Calculated properties

According to r2SCAN meta-GGA, Al2TiSi (I-4m2, tetragonal) has a bulk modulus B0 of 127 GPa. At the r²SCAN+rVV10 level, GaS (R-3m, rhombohedral) shows a bulk modulus B0 of 36 GPa. Measurements on GaS (P63/mmc) find a bulk modulus of 37 GPa. According to r²SCAN+U, CoCO3 (R-3c) has a bulk modulus B0 of 134 GPa. In the lab, it shows a bulk modulus of 125 GPa (calcite structure, powder, 300 K, high-pressure energy-dispersive XRD). At the r2SCAN meta-GGA level, B19 RhMo shows a bulk modulus B0 of 287 GPa. At the r²SCAN+rVV10 level, AlZnSiSb3 (Cm, monoclinic) shows a bulk modulus B0 of 58 GPa. At the r²SCAN+rVV10 level, Zr2Hf2O (P4/mmm, tetragonal) shows a bulk modulus B0 of 141 GPa. According to DFT (PBEsol), Ti4CN3 (R-3m, rhombohedral) has a bulk modulus B0 of 293 GPa. According to r2SCAN meta-GGA, HfSi2O6 (P4_2/mnm, tetragonal) has a bulk modulus B0 of 270 GPa. At the r²SCAN+rVV10 level, Zn2SnO4 (R-3) shows a bulk modulus B0 of 108 GPa. Experimentally, Zn2SnO4 (inverse cubic spinel, Fd-3m) has a bulk modulus of 150 GPa (300 K, high-pressure synchrotron powder XRD). At the r2SCAN meta-GGA level, In7Rh5 (I4mm, tetragonal) shows a bulk modulus B0 of 121 GPa. At the DFT (PBEsol) level, InAg3Ba2 (Cm, monoclinic) shows a bulk modulus B0 of 40 GPa. According to r²SCAN+rVV10, Al2SeO6 (P42/mnm) has a bulk modulus B0 of 237 GPa.